compound; symmetry; lab value; method; K0 [GPa]
Ca5Te8Y3; P4/mmm, no. 123; -; r2SCAN+rVV10; 50
AuCHf2; P6_3/mmc, no. 194; -; DFT (r2SCAN); 169
As5B3W; P6_3mc, no. 186; -; DFT (r2SCAN); 134
Ru2SnTi; P6_3/mmc, no. 194; -; r2SCAN+rVV10; 189
Ge3Mg2O8; P6_3mc, no. 186; -; DFT (r2SCAN); 163
KPrSnTe3; P3m1, no. 156; -; r2SCAN+rVV10; 31
RuTeTi; F-43m, no. 216; -; r2SCAN+rVV10; 163
AlSi3Te6; P312, no. 149; -; r2SCAN+D4; 28
ordered Mg0.875Zn0.125O; P4/mmm, no. 123; -; DFT (r2SCAN); 170
In2Pt15Sn2Th; R-3m, no. 166; -; DFT (r2SCAN); 211
F4Fe; C2/c, no. 15; -; r2SCAN+U; 23
CMgZn; F-43m, no. 216; -; DFT (r2SCAN); 121
ordered K0.5Na0.5SbSeS; P1, no. 1; -; r2SCAN+rVV10; 18
Os3Ti4; I4/mmm, no. 139; -; DFT (r2SCAN); 228
InGa2P3; Imm2; -; r2SCAN+rVV10; 83
chalcopyrite As2CdSn; I-42d, no. 122; -; r2SCAN+rVV10; 58
MoO6Sb2; P-1, no. 2; -; r2SCAN+rVV10; 56
AlFeO3; R3c, no. 161; -; r2SCAN+U; 231
ordered In0.5Ga0.5As; Pna2_1, no. 33; -; r2SCAN+rVV10; 67
Ni2FeS3; Pmmn; -; DFT (r2SCAN); 29
O4SiZn2; R-3, no. 148; -; DFT (r2SCAN); 138
B2GaLaO6; R-3, no. 148; -; DFT (r2SCAN); 160
InO6Sc3; R-3, no. 148; -; DFT (r2SCAN); 177
Mg3Bi2; P42/nmc; Mg3Bi2 (trigonal CaAl2Si2-type, P-3m1): bulk modulus 37 GPa (300 K, equation of state fit to powder XRD); DFT (r2SCAN); 34
CaSc4Te8Y3; R-3m, no. 166; -; DFT (r2SCAN); 62
B2NTa2; P-6m2, no. 187; -; DFT-PBEsol; 331
FLiMgO4Ta2; P-6c2, no. 188; -; DFT (r2SCAN); 151
ClCuPdSe2; Pnma, no. 62; -; r2SCAN+rVV10; 76
Ge2N8Ti5; Cmmm, no. 65; -; DFT (r2SCAN); 257
CsPbSb; P3m1, no. 156; -; DFT (r2SCAN); 20
LaPtGe2; Immm; -; DFT (r2SCAN); 111
Cd3Li2Te4; P-43m, no. 215; -; r2SCAN+rVV10; 32